Task: estimate the PET-OMat-S (machine-learned potential) result for GeSi11 (C222).
Answer: bulk modulus 97 GPa

Q: What does PBEsol give for PbSiGe2 (P-4m2)?
A: The cell length a is 4.152 Å, the lattice parameter c is 6.005 Å, the crystallographic density Dx is 6.104 g/cc and the mean nearest-neighbour distance is 2.512 Å.

Q: What does PBE+U give for GeZrO4 (Cmmm) (remark: without LO-TO splitting)?
A: The highest-frequency Γ mode without LO–TO splitting is 752 cm-1.
Experimentally, GeZrO4 (I41/a) has a highest zone-centre phonon of 802 cm⁻¹ (powder, Raman spectroscopy).

Q: What does PBE give for La2ScFeO6 (P4/mmm) (at p = 3 GPa)?
A: The cell length a is 3.960 Å, the lattice parameter c is 7.819 Å, the crystallographic density Dx is 6.426 g/cc, the mean nearest-neighbour distance is 2.098 Å, the shortest Fe–neighbor distance in the first coordination shell is 1.869 Å and the longest Fe bond length in the first coordination shell is 1.980 Å.

Task: estimate the PBE+D3(BJ) result for VPtTe4 (C2/m) (-2.25% axial strain in the [001] direction).
Answer: net magnetization 0.25 μB/atom

Q: What does PBEsol give for SbSe3 (P4/mmm) (under +1.8% shear between [001] and [100])?
A: The N(E) within ~0.2 eV of EF is 0.558 states/eV per atom, the strain energy Es is 0.217 meV atom⁻¹ and the τ_shear is 0.172 GPa.

Q: What does HSE06@PBE give for ordered ZnS0.5Se0.5 (P3m1)?
A: The calculated band-gap energy is 2.39 eV.

Q: What does PBE+D3(BJ) give for AuCu2I3 (P3m1) (+2.4% axial strain in the [11-20] direction) (remark: doubtful: the differences between the cells may be largely numerical noise or rounding)?
A: The hole conductivity effective mass (directional harmonic mean) is 0.345 m₀.

Task: estimate the PBEsol result for Fe2PdNiB2 (Cm) (under +2.25% shear between [100] and [010]).
Answer: mean nearest-neighbour distance 2.102 Å, shortest Ni–neighbor distance in the first coordination shell 2.063 Å and longest Ni bond length in the first coordination shell 2.135 Å

Task: estimate the LDA result for Bi4Ti3O12 (C2/m).
Answer: conduction-band effective mass 0.43 m₀

Task: estimate the PBE result for In3PAs2 (I-4m2).
Answer: minimum optical phonon frequency ω_min at the Γ point (imaginary modes negative) 50.29 cm-1

Task: estimate the r2SCAN result for rock salt CaS (Fm-3m).
Answer: calculated band-gap energy 2.81 eV
Experiment gives it a band gap of 4.4 eV (indirect).

Q: What does PBEsol give for Ta2PtNiSi4 (Pm)?
A: The avg. NN distance at the Ta site (10 neighbors) is 2.766 Å.

Task: estimate the PBE0@PBE result for RbO4Cl (Cmcm).
Answer: calculated band-gap energy 8.30 eV

Q: What does LDA give for ordered Ba0.5Ca0.5HfO3 (P4mm) (ordered, space group P4mm, 33% unlike pairs)?
A: The average volume per atom is 13.6 Å³/atom.

Q: What does r2SCAN give for CsCl-type CoSi (Pm-3m) (remark: doubtful)?
A: The mean magnitude of the group velocity on the Fermi surface is 3.727 10⁵ m/s.